Simulation summary

We ran DFT (PBE) on hexagonal lanthana ((0001)-plane biaxial strain: -1.6%) and found that its V/N is 16.6 A^3/atom. In experiments on unstrained La2O3 (Ia-3), the volume is 18.62 Å³/atom (diffraction).
We ran PET-OMat-S (machine-learned potential) on Ga2InP3 in Imm2 and found that its V/N is 22.6 A^3/atom.
We ran PET-OMat-S (machine-learned potential) on LaRh3 in R-3m (uniaxial [11-20] strain of -2%) and found that its V/N is 18.3 A^3/atom. When unstrained LaRh3 (R-3m) is measured, the volume is 18.06 Å³/atom (diffraction).
We ran spline MEAM (force field) on alpha-titanium in P6_3/mmc and found that its V/N is 17.4 A^3/atom. Experiment gives it a volume of 17.64 Å³/atom (diffraction).
When IrRuSi4 in P4/mmm is calculated with DFT (PBEsol), the V/N is 15.0 A^3/atom.
When CoF6Ti in Fm-3m is calculated with PET-OMat-S (machine-learned potential) (remark: not the ground state), the V/N is 15.1 A^3/atom.
When Cu3Ni3Sn2 in R-3m is calculated with DFT (PBE), the V/N is 13.8 A^3/atom.
We ran DFT (PBEsol) on beta-lithium aluminide in Fd-3m ((001)-plane biaxial strain: +0.75%) and found that its V/N is 15.9 A^3/atom.
We ran PET-MAD-S 1.6 (machine-learned potential) on Ge3Se4Sn in C2/m and found that its V/N is 23.8 A^3/atom.
When S7TeTi4 in Pm is calculated with PBE+D3(BJ), the V/N is 19.4 A^3/atom.
We ran DFT (PBE) on NbO5Ta in I4mm and found that its V/N is 19.2 A^3/atom.
We ran MACE-MPA-0 (machine-learned potential) on cubic AlO4V2 (relaxed from Imma) (remark: not the ground state) and found that its V/N is 10.7 A^3/atom. As measured, AlO4V2 (Fd-3m) has a volume of 9.82 Å³/atom (diffraction).